InAg3Mg2La3 (Amm2, No. 38), (001) slab by r²SCAN -> surface energy per unit area 0.89 J/m²
Hf6NiSb2 (P-62m), (11-20) surface by the study of adsorption in BEEF-vdW (on RPBE's structures) -> BEEF-vdW ensemble spread of the O* binding energy 0.26 eV
Y3MgO (Pm-3m), (221) surface by r²SCAN -> work function φ 3.34 eV
khatyrkite (Al2Cu), interstitial C atom (C_i) by r²SCAN (remark: sensitive to the k-mesh) -> E_bind (single C interstitial) -1.19 eV
ζ-Ti4N3, interstitial H atom (H_i) by r²SCAN -> E_bind (single H interstitial) 0.91 eV, excess volume of the cell with one added H atom over the pristine cell 1.5 Å^3, M_tot(host cell + one H atom) − M_tot(host cell) 0.00 μ_B
antiperovskite InLu3N by r²SCAN -> mean atomic volume 20.2 A^3/atom [observed: volume = 20.39 Å³/atom (diffraction)]
Nb3B2 (P4/mbm, No. 127), interstitial Al atom (Al_i) by r²SCAN (remark: with one B atom pushed out of its site) -> intercalation voltage for one added Al atom -1.45 V, excess volume of the cell with one added Al atom over the pristine cell 19.6 Å^3
B2 CuY, (210) slab by r²SCAN -> work function φ 3.29 eV
Sm3SbO3 (C2/m), (100) surface by band alignment in G0W0 (on r2SCAN's bands) (remark: 4f levels left out) -> IP (G0W0) 3.43 eV, electron affinity from one-shot GW 1.94 eV, hole barrier height from Si (G0W0, most stable facet) -2.51 eV, minimum band offset relative to Si (G0W0) -2.51 eV, G₀W₀ quasiparticle conduction-band discontinuity at the lowest-energy face with respect to Si 2.68 eV
SnHgCu2S4 (I-42m, No. 121) by HSE -> calculated smallest direct gap 0.69 eV, calculated Eg^SOC 0.69 eV [observed: optical gap = 0.9 eV (at an unstated temperature), band gap = 0.9 eV (powder, diffuse reflectance)]
moissanite-6H (SiC), Cr dopant on a Si site (Cr_Si) by the study of a defect (r2SCAN, against HSE06's band edges) -> defect formation energy at mid-gap under the most favorable growth conditions 1.84 eV, defect formation energy at mid-gap on the lowest-energy site under the most favorable growth conditions 1.82 eV
AuCo2Te4 (Fd-3m, No. 227) by r2SCAN+rVV10 -> mean atomic volume 22.9 A^3/atom